## U2N2S (P-3m1)
r²SCAN results
volume: 17.0 Å³/atom

## Ag2InBSe4 (I-4)
r²SCAN+rVV10 results
volume: 23.1 Å³/atom

## ZrAl3-type MnPd3
r²SCAN results
volume: 14.9 Å³/atom
lab value: volume = 14.83 Å³/atom (diffraction)

## Sr2Rh (Fm-3m)
r²SCAN results
volume: 32.2 Å³/atom

## Zr3TiN4 (R-3m)
r²SCAN results
volume: 11.4 Å³/atom

## Ba2NpMoO6 (I4/m)
r²SCAN+U results
volume: 15.2 Å³/atom

## Te17Se12 (P1)
r²SCAN+rVV10 results
volume: 34.8 Å³/atom

## CoNb2(P2O7)3 (P2_1/c)
r²SCAN+U results
volume: 13.3 Å³/atom
lab value: volume = 13.07 Å³/atom (diffraction)

## chalcopyrite CdGeAs2 (I-42d)
HSE results
volume: 25.3 Å³/atom

## CoSn (P2_13)
GGA-PBEsol results
volume: 15.1 Å³/atom

## La3Ni2In7 (Cmmm)
r²SCAN results
volume: 24.9 Å³/atom

## Zn2Mo3O8 (P6_3mc)
HSE results
volume: 10.9 Å³/atom
lab value: volume = 11.03 Å³/atom (293 K, diffraction)

## K3AuSn4 (Pmmn)
r²SCAN results
volume: 37.1 Å³/atom

## Cu2CdBr4 (I-42m)
r²SCAN+rVV10 results
volume: 26.0 Å³/atom

## UMoO5 (Pcca)
r²SCAN+U results
volume: 14.0 Å³/atom
lab value: volume = 13.80 Å³/atom (293 K, diffraction)

## SnVO4 (Cmmm)
r²SCAN+U results
volume: 10.9 Å³/atom